Computed values

| Compound | Space group | Case | Method | Calculated band gap [eV] | experiment |
|---|---|---|---|---|---|
| LaRh2Ge2 | I4/mmm | at 8 GPa | AM05 | 0.00 | - |
| AgO3Sb | R-3, No. 148 | on the lattice of NaSbO3 | B3LYP | 1.96 | unstrained AgO3Sb (ilmenite, R-3): band gap 2.5 eV (ceramic, 300 K, spectroscopic ellipsometry) |
| RbSnBr3 | Pm-3m | -0.5% biaxial strain in the (111) plane | PBE | 0.57 | - |
| I2Mg | R-3m, No. 166 | -0.8% biaxial strain in the (0001) plane | PBE+D4 | 3.23 | - |
| O8Sc2TaV | I-4, No. 82 | - | PBEsol | 2.42 | - |
| Pt4Se4Te6Ti | P3m1, No. 156 | +2.4% biaxial strain in the (0001) plane | rev-vdW-DF2 | 0.00 | - |
| NbW3S7Se | Pm | +1% biaxial strain in the (001) plane | r2SCAN+rVV10 | 0.00 | - |
| strontianite (CO3Sr) | - | - | PBE | 4.45 | - |
| HgPb3S3Se | Pm, No. 6 | - | HSE06 | 0.81 | - |
| Ge2O6Sn | C2, No. 5 | P1 order with 33% unlike pairs | PBE | 2.47 | - |
| AlBa2O6Ta | P4/mmm, No. 123 | +2% biaxial strain in the (100) plane | LDA | 0.87 | - |
| ordered PbZnS0.5Se1.5 | Pm, No. 6 | - | r2SCAN | 1.21 | - |